Within HSE06@PBE, a nanosheet of Br<sub>5</sub>CaClGe is found to have an ionization energy of 8.04 eV. NbO<sub>10</sub>TaV<sub>2</sub> (No. 6) (-2.4% biaxial strain in the (100) plane) was studied in r2SCAN, where its static permittivity equals 18.6. MoS<sub>2</sub>Se<sub>2</sub>W (No. 156) (-3.6% biaxial strain in the (0001) plane) was studied in optB88-vdW (remark: doubtful: the gap is so narrow that the bands may be inverted), where its mean electron mass equals 0.65 m_e. Within PW91, Al<sub>4</sub>NiPt<sub>3</sub> (No. 146) (remark: doubtful) is found to have a density of states within about 0.2 eV of the Fermi level of 0.194 states/eV per atom. ReO3-type O<sub>3</sub>W was studied in rev-vdW-DF2, where its volume equals 13.7 Å³/atom. Experiment gives O3W (P21/c) a volume of 13.22 Å³/atom (diffraction). AlGa<sub>2</sub>In<sub>3</sub>N<sub>6</sub> (No. 8) was studied in PBEsol, where its energy of formation equals -0.38 eV/atom. Within PBEsol, ZrCd3 (Pm-3m) is found to have a volume of 20.5 Å³/atom. Measurements on ZrCd3 (P4/mmm) find a volume of 20.99 Å³/atom (diffraction). Within PBE, a nanosheet of GaInSe<sub>2</sub> (+2.4% biaxial strain in its plane) (remark: doubtful) is found to have an ionization energy of 5.83 eV. O<sub>4</sub>SiW (No. 113) was studied in TPSS, where its energy of formation equals -2.14 eV/atom. AlInN<sub>2</sub> (No. 160) was studied in PBE0@PBE, where its theoretical band gap equals 2.52 eV. Experimentally, Al0.5In0.5N (alloy, wurtzite, P63mc) has an optical gap of 2.56 eV (film, sputtered on sapphire, degenerate n-type 10^20-10^21 cm-3, Burstein-Moss shifted). YSc2InN4 (I-4m2) (+2% biaxial strain in the (001) plane) was studied in PET-OMAD-S+D3(BJ) (machine-learned potential), where its energy relative to the unstrained cell equals 10.88 meV/atom and its mean in-plane stress, positive in tension equals 6.925 GPa. Sb2SSeI2 (P21/m) (-2.4% uniaxial strain along [001]) was studied in PBE+D3(BJ), where its lattice constant a equals 8.576 Å, its lattice constant b equals 4.111 Å, its lattice constant c equals 10.02 Å, its density equals 5.723 g/cm³, its mean distance to the nearest neighbour equals 2.760 Å and its shortest distance from S to its first shell of neighbours equals 2.509 Å.